Computed values

When L10 iron palladium (P4/mmm, tetragonal) is calculated with DFT-PBEsol, the magnetic moment is 1.63 μ_B/atom. When FePd (alloy, Fm-3m) is measured, the saturation moment per atom is 1.685 μB (magnetic induction).
We ran DFT-r2SCAN on zinc-blende GaSb (F-43m) and found that its average volume per atom is 28.7 Å³ per atom.
We ran PET-MAD-S 1.6 (machine-learned potential) on Zn2SnGeO6 (C2/m, monoclinic) (+2% uniaxial strain along [001]) and found that its average volume per atom is 11.5 Å³ per atom.
When TaNbP2 (Imm2) is calculated with PET-OMat-S (machine-learned potential), the average volume per atom is 16.0 Å³ per atom.
When WRuO4 (Cmmm, orthorhombic) (at 8 GPa) is calculated with DFT-PBEsol, the average volume per atom is 10.4 Å³ per atom.
When RbBiF4 (R-3m, rhombohedral) is calculated with DFT-r2SCAN, the hole effective mass mh* harmonically averaged over directions is 2.788 m0.
When ZrTiSi2 (Pmn21, orthorhombic) (-2% biaxial strain in the (010) plane) is calculated with PET-OMat-S (machine-learned potential), the average volume per atom is 16.0 Å³ per atom.
When MgZnO2 (R-3m, rhombohedral) is calculated with HSEsol, the calculated direct band gap is 4.010 eV. Experiment gives MgZnO2 (alloy, P63mc) a band gap of 4.5 eV (film).
We ran DFT (LDA) on NbSiC2 (P3m1) (P3m1 order with 12% unlike pairs) and found that its electronic DOS in a window of about ±0.4 eV centered on the Fermi energy is 0.252 states/eV per atom.
When SiGe (P63mc, hexagonal) (+1.5% shear strain between [11-20] and [1-100]) is calculated with GFN1-xTB (tight binding), the calculated energy gap is 0.00 eV. Experimentally, Si0.5Ge0.5 (alloy, amorphous) has an optical gap of 1.45 eV (film, hydrogenated a-Si,Ge:H, about 50 at.% Ge, glow discharge, Tauc plot).
We ran DFT-PBEsol on Mg2AsTe2 (P63/mmc, hexagonal) (at 6 GPa) and found that its a is 3.799 Å, its c is 17.80 Å, its ρ is 5.653 g/cm^3, its nearest-neighbor distance averaged over all atoms is 2.739 Å, its shortest As–X distance (X in the first shell) is 2.647 Å and its maximum first-shell As–neighbour separation r_max is 2.647 Å.
We ran DFT-r2SCAN on CoNi2Ru (P3m1, trigonal) and found that its magnetic moment is 0.78 μ_B/atom.
When a nanosheet of Bi2InSbTe6 is calculated with DFT-HSE06, the calculated direct band gap is 1.256 eV.
When La2ScFeO6 (P4/mmm) (on the lattice of La2ScAlO6) is calculated with DFT-PBEsol, the nearest-neighbor distance averaged over all atoms is 2.075 Å and the mean Fe-site bond distance (CN = 6) is 1.922 Å.
When CuPt-ordered In2PAs (+1% uniaxial strain along [0001]) is calculated with DFT-PBEsol, the average volume per atom is 26.9 Å³ per atom.
When Sc2TiAlO6 (P4/mmm, tetragonal) is calculated with MACE-MPA-0 (machine-learned potential), the frequency of the lowest Γ-point optical mode (negative values denote imaginary frequencies) is -233.0 cm-1.
When Be2MnCo (Fm-3m, cubic) is calculated with DFT-PBEsol, the electronic DOS in a window of about ±0.2 eV centered on the Fermi energy is 0.404 states/eV per atom, the average Fermi velocity is 4.554 10⁵ m/s, the spin polarization near the Fermi level is -26.80 % and the largest atomic spin magnetic moment is 2.602 Bohr magnetons.
We ran DFT-PBEsol on Y3InN4 (R-3m, rhombohedral) (-2.4% uniaxial strain along [0001]) and found that its calculated energy gap is 0.86 eV.
When NbWO5 (I4mm) is calculated with PET-OMat-S (machine-learned potential) (remark: without LO-TO splitting), the ω_max(Γ) is 920 cm-1.
When rutile hafnium(IV) oxide (P42/mnm, tetragonal) is calculated with DFT-PBEsol, the frequency of the lowest Γ-point optical mode (negative values denote imaginary frequencies) is 96.28 cm-1.
When beta-indium(II) selenide (-3% biaxial strain in the (0001) plane) is calculated with HSE06@PBE, the calculated energy gap is 1.54 eV. In experiments on unstrained InSe (P63/mmc), the band gap is 1.27 eV (300 K, optical absorption).
When pyrochlore gadolinium titanate is calculated with PBE+U, the average volume per atom is 12.3 Å³ per atom.
We ran MACE-MPA-0+D3(BJ) (machine-learned potential) on BaFCl (P4/nmm, tetragonal) and found that its average volume per atom is 23.6 Å³ per atom. Measurements on BaFCl (P4/nmm) find a volume of 23.56 Å³/atom (diffraction).
When a sheet of Sb2OSe2 is calculated with DFT-PBE, the calculated energy gap is 0.00 eV.
When orthorhombic platinum monosilicide (-1% biaxial strain in the (001) plane) is calculated with PET-OMAD-S (machine-learned potential), the strain energy per atom is 2.655 meV/atom and the mean in-plane normal stress in the tension-positive convention is -2.883 GPa.
We ran HSEsol on ScGa3N4 (P-6m2, hexagonal) (at 6 GPa) and found that its calculated direct band gap is 2.299 eV.
When germanium carbide (GeC) (P3m1, trigonal) (-3% biaxial strain in the (0001) plane) is calculated with DFT-r2SCAN, the total (electronic + ionic) dielectric constant is 10.2.
We ran DFT-PBEsol on GeHf2O6 (C222, orthorhombic) (+1% biaxial strain in the (100) plane) and found that its strain energy per atom is 1.093 meV/atom and its mean in-plane normal stress in the tension-positive convention is 0.820 GPa.
We ran DFT (LDA) on rhombohedral barium metatitanate (R3m, rhombohedral) (at 3 GPa) and found that its average volume per atom is 12.2 Å³ per atom. When BaTiO3 (R3m) at ambient pressure is measured, the volume is 12.84 Å³/atom (diffraction).
We ran DFT-PBEsol on SrCdZnAs2 (P3m1, trigonal) (+2% biaxial strain in the (0001) plane) and found that its frequency of the lowest Γ-point optical mode (negative values denote imaginary frequencies) is 55.87 cm-1.
When NbNiSi (F-43m) (at 4.5 GPa) is calculated with DFT (LDA), the electronic DOS in a window of about ±0.2 eV centered on the Fermi energy is 0.875 states/eV per atom and the average Fermi velocity is 3.307 10⁵ m/s.
When Ga2AlAs3 (P3m1, trigonal) is calculated with GW (G0W0 from PBE), the calculated energy gap is 1.15 eV.